[PET-OMat-S (machine-learned potential)] hcp Ni: shear modulus (Hill average) = 77.28 GPa, Young's modulus (Hill average) = 205.8 GPa, elastic constant C11 = 327.6 GPa, elastic constant C12 = 153.9 GPa, elastic constant C13 = 127.0 GPa, elastic constant C33 = 361.3 GPa [experiment: Ni (Fm-3m): shear modulus 78.5 GPa (mean of published measurements); Ni (fcc, Fm-3m): Young's modulus 200 GPa]
[MACE-MPA-0 (machine-learned potential)] Sn₅Ge₃ in P4̄3m: shear modulus (Hill average) = 13.56 GPa, Young's modulus (Hill average) = 36.69 GPa, elastic constant C11 = 53.90 GPa, elastic constant C12 = 35.27 GPa, elastic constant C44 = 17.45 GPa, Poisson's ratio (Hill average) = 0.353
[PET-OMat-S (machine-learned potential)] MgMo₄Al in C2/m: shear modulus (Hill average) = 61.47 GPa, Young's modulus (Hill average) = 161.4 GPa, Poisson's ratio (Hill average) = 0.313, longitudinal speed of sound in a polycrystal = 5.521 km/s, transverse speed of sound in a polycrystal = 2.881 km/s, elastic Debye temperature = 378.8 K
[SevenNet-0 (machine-learned potential)] Li₂InFeO₄ in I4̄m2: shear modulus (Hill average) = 54.66 GPa, Young's modulus (Hill average) = 138.8 GPa, elastic constant C11 = 198.5 GPa, elastic constant C12 = 112.6 GPa, elastic constant C13 = 67.76 GPa, elastic constant C33 = 99.05 GPa